Simulation summary

We ran HSE06@PBE on AgFSrTe (space group P4/nmm, no. 129) (at the lattice parameters of BaAgTeF) and found that its calculated Eg^dir is 2.014 eV.
When potassium lanthanum sulfide (space group R-3m, no. 166) is calculated with GW (G0W0 from PBEsol), the calculated Eg^dir is 4.343 eV.
When AuO2Sc (space group P6_3/mmc, no. 194) (at the lattice parameters of ScAgO2) is calculated with DFT-LDA, the calculated Eg^dir is 1.811 eV.
When rock-salt SrTe (space group Fm-3m) (+2.4% biaxial strain in the (110) plane, other dimensions held) is calculated with GW (G0W0 from PBE), the calculated Eg^dir is 3.565 eV. In the lab, unstrained SrTe (Fm-3m) shows a smallest direct gap of 3.6 eV (optical spectroscopy).
We ran HSE06@PBE on sphalerite zinc telluride (+0.5% equibiaxial strain in (111)) and found that its calculated Eg^dir is 2.136 eV. Measurements on unstrained ZnTe (F-43m) find a band gap of 2.26 eV (bulk).
We ran GW (G0W0 from PBE) on antifluorite beryllium carbide (+1.6% biaxial (001) strain at constant perpendicular cell length) and found that its calculated Eg^dir is 4.965 eV.
We ran HSE06@PBE on B2PSb (space group R3m) (+3% biaxial strain in the (0001) plane, other dimensions held) and found that its calculated Eg^dir is 1.808 eV.
We ran LDA (VWN) on LaRbSe2 (space group R-3m, no. 166) and found that its calculated Eg^dir is 2.416 eV.